Calculated properties

Ga5N4As (Imm2) by PBEsol => wavenumber of the lowest-lying optical phonon at the Brillouin zone centre (negative if imaginary) 80.75 cm-1
HgPb3S2Te2 (P3m1) by r²SCAN => volume per atom 37.1 Å^3/atom
SnLaSbSe6 (P312) by BLYP (remark: doubtful: it includes the strain energy of another functional's geometry) => formation energy -0.53 eV atom⁻¹
hawleyite (CdS) by r²SCAN => volume per atom 25.4 Å^3/atom; vs lab value: volume 24.81 Å³/atom (diffraction)